First-principles data

compound	space group	system	theory	remark	result	observed
ordered CuS0.4Se0.2Te0.4	R3m, rhombohedral	-	DFT-r2SCAN	doubtful: two programs disagree under PBEsol	lattice constant c 49.49 Å	-
CuBS2	I-42d, tetragonal	ε_biax = +1.5% in the (100) plane	DFT-r2SCAN	-	lattice constant c 9.179 Å; density 4.027 g/cm³; mean distance to the nearest neighbour 2.036 Å; shortest distance from Cu to its first shell of neighbours 2.269 Å; longest distance from Cu to its first shell of neighbours 2.272 Å; strain normal to the (100) plane -1.429 %	unstrained CuBS2 (I-42d): a = 5.044, c = 8.947 Å (powder X-ray diffraction)
GaAg2Sr	R-3m, rhombohedral	under uniaxial strain of +1.6% in the [1-100] direction	DFT-r2SCAN	-	lattice constant c 16.02 Å; density 6.305 g/cm³; mean distance to the nearest neighbour 2.820 Å; shortest distance from Ga to its first shell of neighbours 2.696 Å; longest distance from Ga to its first shell of neighbours 2.744 Å; mean transverse strain -0.464 %	-
AgKN2S6	R3m, rhombohedral	-	DFT-r2SCAN	doubtful: two programs disagree under PBEsol	lattice constant c 19.79 Å; mean distance from K to its 16 nearest neighbours 3.540 Å	-